Formula; Symmetry; System; Method; Remark; Maximum zone-center phonon frequency (no LO-TO splitting) [1/cm]; measured
AgCd₂TlSe₄; I-42m; -; PBEsol; without LO-TO splitting; 188; -
TiAgCu₄; F-43m; -; PBEsol; without LO-TO splitting; 367; -
MgPtAl₅; P4/mmm; -; MACE-MPA-0 (machine-learned potential); without LO-TO splitting; 311; -
Ag₂H₆P₂IBr; Pm; -; PBEsol; without LO-TO splitting; 2364; -
WAlO₄; C2/m; -; PBEsol; without LO-TO splitting; 874; -
Ag₂CdSiSeTe₃; Cm; -3.6% biaxial strain parallel to (100), zero out-of-plane strain; HISS; without LO-TO splitting; 432; -
MgAl2GeO6; R3; -; rigid-ion Morse (force field); without LO-TO splitting; 886; -
spinel magnesium orthogermanate; -; +3% strain along [001], no Poisson relaxation; HISS; without LO-TO splitting; 792; unstrained Mg2GeO4 (Fd-3m): highest zone-centre phonon 777 cm⁻¹ (powder, Raman)